HSEsol gives defect chalcopyrite CdIn2Te4 in I-4 a net spin moment of 0.0 μ_B/atom.
r2SCAN+rVV10 gives the (01-12) surface of MgCN2 in R-3m a valence band maximum below the vacuum level of 5.7 eV.
Experiment gives TlCuSe2 (I-42d) a volume of 24.81 Å³/atom (diffraction). PBEsol gives chalcopyrite TlCuSe2 a cell volume per atom of 25 Å³ per atom.
r2SCAN predicts that hexagonal Fe3GaSi2 in P6/mmm has a net spin moment of 0.0 μ_B/atom.
PBEsol+DMFT at 600 K with a fixed double counting, paramagnetic gives orthorhombic MnGaB in Cmmm a paramagnetic DMFT band gap of 0.0 eV, a ratio of the DMFT effective mass to the band mass of 2.20, a linear specific-heat coefficient γ (DMFT, per f.u.) of 12.7 mJ/(mol K²), a maximum DMFT instantaneous local moment √⟨m_z²⟩ of 2.12 Bohr magnetons and a largest long-time local moment (z component, paramagnetic DMFT) of 0.90 Bohr magnetons.
r2SCAN+U predicts that pyrochlore Mn2In2O7 has a calculated bandgap of 1.8 eV.
r2SCAN gives rhombohedral Li8MnO6 in R-3 a cell volume per atom of 8 Å³ per atom.
HSE06 gives monoclinic BaSc2O4 in C2/c a calculated lowest direct bandgap of 5.60 eV.
r2SCAN gives orthorhombic ZrTiSi2 in Pmn21 a bulk modulus B of 151 GPa.
r2SCAN+U predicts that orthorhombic Sr2GdCu3O7 in Pmmm has a maximum on-site magnetic moment of 6.88 Bohr magnetons, a saturation magnetization of 0.00 T, an absolute DOS spin polarization at EF of 0.00 % and a magnetic energy difference ΔE = E_other − EFM (lowest-energy other order) of -41 meV per magnetic atom.
r2SCAN+U gives rhombohedral MgMnTi2O6 in R3 a net spin moment of 0.0 μ_B/atom.
r2SCAN predicts that tetragonal Al2SbP in P-4m2 has a cell volume per atom of 25 Å³ per atom.
r2SCAN predicts that tetragonal NiZr2N2 in I4/mmm has a modulus of rigidity (G) of 138 GPa and an E of 347 GPa.
r2SCAN predicts that rhombohedral LiSbSe2 in R-3m has a modulus of rigidity (G) of 26 GPa and an E of 64 GPa.
r2SCAN+DMFT at 600 K with a fixed double counting, paramagnetic gives LaNiGa in P21/c a paramagnetic DMFT band gap of 0.0 eV, a ratio of the DMFT effective mass to the band mass of 1.08, a linear specific-heat coefficient γ (DMFT, per f.u.) of 3.8 mJ/(mol K²), a maximum DMFT instantaneous local moment √⟨m_z²⟩ of 0.99 Bohr magnetons and a largest long-time local moment (z component, paramagnetic DMFT) of 0.03 Bohr magnetons.
In experiments on Ba3(PO4)2 (R-3m), the density is 5.25 g/cm³. r2SCAN predicts that palmierite-type tribarium phosphate has a density ρ of 5.22 g/cm^3, an E_hull (compound itself excluded from the hull) of -144 meV atom⁻¹ and an energy of cohesion of 5.89 eV per atom.
r2SCAN predicts that La2RhSi3 in P6/mmm has a bulk modulus B of 100 GPa.
r2SCAN+U predicts that orthorhombic MgV4O8 in Imm2 has a maximum on-site magnetic moment of 1.39 Bohr magnetons, a saturation magnetization of 0.00 T and a magnetic energy difference ΔE = E_other − EFM (lowest-energy other order) of -9 meV per magnetic atom.
r2SCAN predicts that hexagonal CeZnSn in P63/mmc (remark: the magnetic order is undecided) has a net spin moment of 0.0 μ_B/atom.
In the lab, CoSbS (Pbca) shows a density of 6.9 g/cm³ (paracostibite, natural mineral, measured density). r2SCAN predicts that CoSbS in Pbca has a density ρ of 7.01 g/cm^3, an E_hull (compound itself excluded from the hull) of -7 meV atom⁻¹ and an energy of cohesion of 3.78 eV per atom.
AFQMC on cohesion (against r2SCAN) predicts that orthorhombic Sr2PtO3 in Immm has a ΔE_coh (AFQMC − DFT) of -0.06 eV per atom.
r2SCAN+rVV10 gives BaCdS2 in Pnma a bulk modulus B of 47 GPa.
r2SCAN predicts that orthorhombic ScZr2N in Cmmm has a density ρ of 5.48 g/cm^3, an E_hull (compound itself excluded from the hull) of 104 meV atom⁻¹, an energy of cohesion of 6.04 eV per atom and an electronic density of states at the Fermi level N(EF) of 0.70 per eV per atom.
r2SCAN gives the (10-12) face of hexagonal HfCuGa in P63/mmc a surface energy per unit area of 1.7 J m-2.